Calculated properties

Q: What does MACE-MPA-0 (machine-learned potential) give for Sn3Cd3Se5Te in P3m1, trigonal?
A: The V/N is 26.5 A^3/atom.

Q: What does MACE-MPA-0 (machine-learned potential) give for ScPt2Ga in P4/mmm, tetragonal?
A: The bulk modulus B_0 is 139 GPa.

In experiments on SnO2 (P42/mnm), the volume is 11.91 Å³/atom (diffraction).
Q: What does DFT (LDA) give for SnO2 in I-42d (remark: doubtful: it relaxed to a cell whose proportions differ from the given one's by over 8%)?
A: The V/N is 20.6 A^3/atom.

Task: estimate the DFT-PBEsol result for Fe2NiZnN in P4/mmm, tetragonal.
Answer: bulk modulus B_0 198 GPa

Task: estimate the DFT-HSE06 result for NaSr2Fe2N3 in C2/c.
Answer: calculated E_g (direct) 1.763 eV and largest local spin magnetic moment μ_spin 3.075 μ_B

Task: estimate the DFT-HSE06 result for Fe4Co4SiGe3 in Pm, monoclinic.
Answer: net spin moment 1.31 μB/atom

Task: estimate the SevenNet-0 (machine-learned potential) result for FeRhAl2 in P4/mmm, tetragonal (remark: without LO-TO splitting).
Answer: highest optical phonon frequency at Γ 337 cm⁻¹

Q: What does r2SCAN+D3(BJ) give for CH7Ga3O in P-1, triclinic?
A: The bulk modulus B_0 is 5 GPa.

Task: estimate the PBEsol+DMFT result for LaFeO3 in Imma, orthorhombic (-1.6% (001) biaxial strain).
Answer: maximum long-time d-shell magnetic moment in the paramagnetic phase 4.622 μ_B and largest instantaneous d-shell moment m_inst 4.656 μ_B

Task: estimate the PBEsol+SOC result for NiF3 in R-3, rhombohedral.
Answer: largest local spin magnetic moment μ_spin 1.231 μ_B and largest magnitude of the atomic orbital moment μ_L 0.091 μ_B

In experiments on unstrained Ru (P63/mmc), the volume is 13.55 Å³/atom (diffraction).
Q: What does DFT-r2SCAN give for fcc Ru (-1% (111) biaxial strain)?
A: The V/N is 13.4 A^3/atom.

Task: estimate the PBEsol+DMFT result for LaRuSn in P4/nmm.
Answer: calculated band gap 0.00 eV

Q: What does DFT-r2SCAN give for W4NiGaS8 in F-43m, cubic?
A: The V/N is 17.3 A^3/atom.

Task: estimate the DFT-r2SCAN result for Na2CN2 in C2/m (+2% biaxial strain in the (001) plane, other dimensions held).
Answer: calculated band gap 3.70 eV

Task: estimate the DFT-HSE06 result for Y2O2Te in I4/mmm, tetragonal (+1% (110) biaxial strain) (remark: doubtful).
Answer: m_e* 1.32 m0

Q: What does DFT-PBEsol give for ZrTiPd2Cu2Al2 in P-4m2, tetragonal (+2.25% strain along the [001] axis, no transverse cell relaxation)?
A: The mean density of states in a window of roughly ±0.2 eV centred on E_F is 0.470 states/eV per atom, the energy relative to the unstrained structure is 3.944 meV atom⁻¹ and the uniaxial normal stress (compression negative) is 4.016 GPa.

Q: What does SevenNet-0+D3(BJ) (machine-learned potential) give for C13H6F4O4Se in P212121?
A: The V/N is 11.1 A^3/atom.

Q: What does HSE06+D3(BJ) give for C6H13ClN2 in Cmc21, orthorhombic?
A: The lowest zone-centre optic mode frequency (negative when imaginary) is -58.34 cm⁻¹.

Q: What does SevenNet-0 (machine-learned potential) give for Cd2TaN3 in C2/m (remark: without LO-TO splitting)?
A: The highest optical phonon frequency at Γ is 574 cm⁻¹.

Task: estimate the r2SCAN+D3(BJ) result for Al2Cu in I4/mmm, tetragonal (remark: doubtful: it includes the strain energy of another functional's geometry).
Answer: energy difference ΔE with respect to the I4/mcm phase 64.78 meV atom⁻¹

Q: What does DFT-r2SCAN give for CdCu2O3 in Pmmn?
A: The V/N is 11.9 A^3/atom.

Task: estimate the DFT-PBEsol result for Cd3S2Te in Cc (remark: doubtful: it relaxed to a cell whose proportions differ from the given one's by over 8%).
Answer: E_form -0.52 eV/atom

Q: What does DFT-r2SCAN give for B5N3As2 in Cm, monoclinic?
A: The a is 9.553 Å, the unit cell dimension b is 2.907 Å, the lattice parameter c is 7.165 Å, the crystal density is 4.704 g/cc, the mean nearest-neighbor separation is 1.676 Å and the β (conventional cell) is 119.2 °.

Task: estimate the PET-MAD-S 1.6+D3(BJ) (machine-learned potential) result for Hf2Sn3S2Se8 in P3m1, trigonal (+4.5% (0001) biaxial strain).
Answer: V/N 26.5 A^3/atom